When Ga2Mg (phase not stated) is measured, the formation enthalpy is -27.72 kJ/mol (derived from measured fusion and liquid mixing enthalpies, fusion and mixing calorimetry). tetragonal Ga₂Mg (I4/mmm) was studied in RPA@r²SCAN, where its formation energy equals -0.04 eV per atom. B2 MnNi (uniaxially strained by -2% along [001]) was studied in WC, where its net magnetic moment equals 2.14 μB per atom. monoclinic Cu₂Ag₂Pd₃ (C2/m) was studied in GGA-PBEsol, where its lowest optical phonon at the zone centre (negative if imaginary) equals 95.69 cm⁻¹. Within BEEF-vdW, tetragonal NiPt₄Fe₅ (P4/mmm) (uniaxially strained by +1.5% along [001]) is found to have a net magnetic moment of 1.62 μB per atom. Within HSE, Mg7MnO8 (P4/mmm) is found to have a largest spin moment on one atom of 4.547 μB and a median energy of the optical transitions of 14.52 eV. Within PET-MAD-S 1.6 (machine-learned potential), tetragonal NbK₂FrO₄ (I4̄2m) (+3% shear deformation between [110] and [001]) is found to have an energy relative to the unstrained cell of 0.357 meV/atom and a shear stress of 0.262 GPa. Within MACE-MPA-0 (machine-learned potential), hexagonal AlTaHf (P6₃/mmc) (keeping the HfZrAl lattice) is found to have a shear modulus (Hill average) of 33.26 GPa, a Young's modulus (Hill average) of 87.80 GPa, an elastic constant C11 of 132.4 GPa, an elastic constant C12 of 91.55 GPa, an elastic constant C13 of 21.40 GPa and an elastic constant C33 of 197.5 GPa. Ti6AgAu (Pm-3) was studied in PBEsol+DMFT, where its theoretical band gap equals 0.00 eV. monoclinic Ta₄HfC₃N (Cm) (uniaxially strained by +0.5% along [100]) was studied in PET-OMAD-S (machine-learned potential), where its energy relative to the unstrained cell equals 0.331 meV/atom and its uniaxial stress, positive in tension equals 1.700 GPa. tetragonal Cu₂BaO₂ (I4₁/amd) (biaxial ε∥ = -3%, (110) plane) was studied in PET-OMAD-S (machine-learned potential), where its energy relative to the unstrained cell equals 10.50 meV/atom and its mean in-plane stress, positive in tension equals -3.433 GPa. Within HSE06@PBE, monoclinic Cd₂As₃I (C2/c) ((010) biaxial strain, ε∥ = +2%, ε⊥ = 0) is found to have a theoretical band gap of 1.26 eV. orthorhombic BiAu₂Sr₂ (Cmmm) was studied in MACE-MPA-0 (machine-learned potential), where its formation energy equals -0.80 eV per atom. Experimentally, C28H24N2O4S4 (P-1) at ambient pressure has a volume of 10.78 Å³/atom (296 K, diffraction). Within PET-MAD-S 1.6+D3(BJ) (machine-learned potential), C28H24N2O4S4 (P-1) (at 0.5 GPa) is found to have a volume of 9.8 Å³ per atom. Within GGA-PBEsol, ScAgZn6 (P4/mmm) is found to have a density of states within about 0.2 eV of the Fermi level of 0.284 states/eV per atom. monoclinic Hf₃PdCoSi₄ (Cm) was studied in HSE, where its formation energy equals -0.73 eV per atom. Experiment gives GaCuSiSe4 (tetragonal) a density of 4.74 g/cm³. orthorhombic GaCuSiSe₄ (Aem2) was studied in r²SCAN, where its density equals 4.847 g/cm³, its mean distance to the nearest neighbour equals 2.314 Å, its lattice constant a equals 7.944 Å, its lattice constant b equals 7.939 Å and its lattice constant c equals 10.37 Å.